Calculated properties

Crystal; Space group; System; experiment; Functional; Remark; Result
Mo2O8Zr; -; 2D form, strained +2% along both in-plane axes; -; r²SCAN; -; ionization energy 9.12 eV
Br3Sb7; No. 12; pressure: 3 GPa; -; GGA-PBEsol; -; "lattice constant a 14.93 Å; lattice constant b 5.638 Å; lattice constant c 6.853 Å; density 6.754 g/cm³; mean distance to the nearest neighbour 2.823 Å; mean distance from the Sb site to its 8 nearest neighbours 3.168 Å"
CdSnO3; R32; -; -; MACE-MPA-0 (machine-learned potential); -; formation energy -1.55 eV per atom
anatase (O2Ti); -; -; smallest direct gap = 3.98 eV (anatase, experiment quoted from earlier work); GW (G₀W₀@PBE); -; calculated smallest direct gap 3.944 eV
Al2AsIn2PSb2; No. 25; uniaxial [100] strain of -1.5%; -; GGA-PBE; -; "lattice constant a 4.237 Å; lattice constant b 4.366 Å; lattice constant c 12.37 Å; density 4.595 g/cm³; mean distance to the nearest neighbour 2.576 Å; shortest distance from In to its first shell of neighbours 2.624 Å"
Co2Si; No. 194; pressure: 6 GPa; Co2Si (Pnma) at ambient pressure: volume = 10.89 Å³/atom (diffraction); r²SCAN; -; volume 10.1 Å³ per atom
YLuO3; P3m1; -1.5% biaxial strain in the (0001) plane; -; GGA-PBE; -; "hole mass (harmonic mean over directions) 0.883 m_e; energy relative to the unstrained cell 5.695 meV/atom; mean in-plane stress, positive in tension -4.476 GPa"
Ba2ZrMnO6; P4/mmm; -; -; SevenNet-l3i5 (machine-learned potential); not the ground state; volume 14.0 Å³ per atom
CsCl-type MoTa; -; -; -; MS2; -; "density of states within about 0.2 eV of the Fermi level 0.608 states/eV per atom; mean Fermi velocity 7.812 10⁵ m/s"
ClNOs2P2; No. 7; uniaxially strained by -2.25% along [010], zero transverse strain; -; SevenNet-l3i5 (machine-learned potential); -; "energy relative to the unstrained cell 5.990 meV/atom; uniaxial stress, positive in tension -6.107 GPa"
GaInLa; No. 187; -; -; GGA-PBEsol; -; "density 6.963 g/cm³; mean distance to the nearest neighbour 2.870 Å; lattice constant a 4.511 Å; lattice constant c 4.378 Å; mean distance from the In site to its 3 nearest neighbours 2.604 Å"
LuNbO4; P-4m2; -; -; MACE-MPA-0 (machine-learned potential); without LO-TO splitting; highest zone-center phonon 629 cm⁻¹
HfO4Sn; No. 65; -; -; PET-OMAD-S (machine-learned potential); -; lowest optical phonon at the zone centre (negative if imaginary) 46.69 cm⁻¹
cubic BaTiO3; Pm-3m; +1.5% biaxial strain in the (001) plane, other dimensions held; -; GGA-PBEsol; -; "energy relative to the unstrained cell 6.670 meV/atom; mean in-plane stress, positive in tension 5.876 GPa"
BiIn; No. 59; (001) in-plane biaxial strain of -2%; -; GGA-PBEsol; doubtful; "mean Fermi velocity 10.24 10⁵ m/s; energy relative to the unstrained cell 6.809 meV/atom"
Co2Cu2Ni3; No. 8; uniaxial [001] strain of -0.8%; -; GGA-PBEsol; -; "longest distance from Cu to its first shell of neighbours 2.537 Å; mean transverse strain 0.292 %"